First-principles data

[HSE06 hybrid DFT] monoclinic Mg4ZnSe2Te3 (Cm): calculated smallest direct gap = 2.511 eV
[HSE06@PBE] trigonal Cd5ZnS3Se3 (P3m1), (10-10) plane strained biaxially by -1.5%: calculated smallest direct gap = 1.522 eV
[BLYP+D3(BJ)] orthorhombic BaP2O4H4 (Ccce), under uniaxial strain of +1% in the [001] direction (remark: doubtful: it relaxed to a cell whose proportions differ from the given one's by over 8%): calculated smallest direct gap = 4.657 eV
[HSE06 hybrid DFT] rhombohedral Y3ScO6 (R3), under uniaxial strain of +0.8% in the [0001] direction: calculated smallest direct gap = 6.396 eV, energy relative to the unstrained cell = 0.422 meV/atom, uniaxial stress, positive in tension = 1.242 GPa
[MVS] triclinic C14H16N2S6 (P-1), P = 4 GPa: calculated smallest direct gap = 1.327 eV
[HSE06 hybrid DFT] TiSn3S6Se2 (C2), at 1.5 GPa: calculated smallest direct gap = 0.880 eV
[DFT-LDA] hexagonal MoSe2 (P-6m2), P = 2 GPa: calculated smallest direct gap = 1.569 eV [measured: MoSe2 (P63/mmc) at ambient pressure: smallest direct gap 1.54 eV (spectroscopic ellipsometry)]
[HSE03] trigonal TiSi2C3 (P3m1), P = 6 GPa: calculated smallest direct gap = 2.038 eV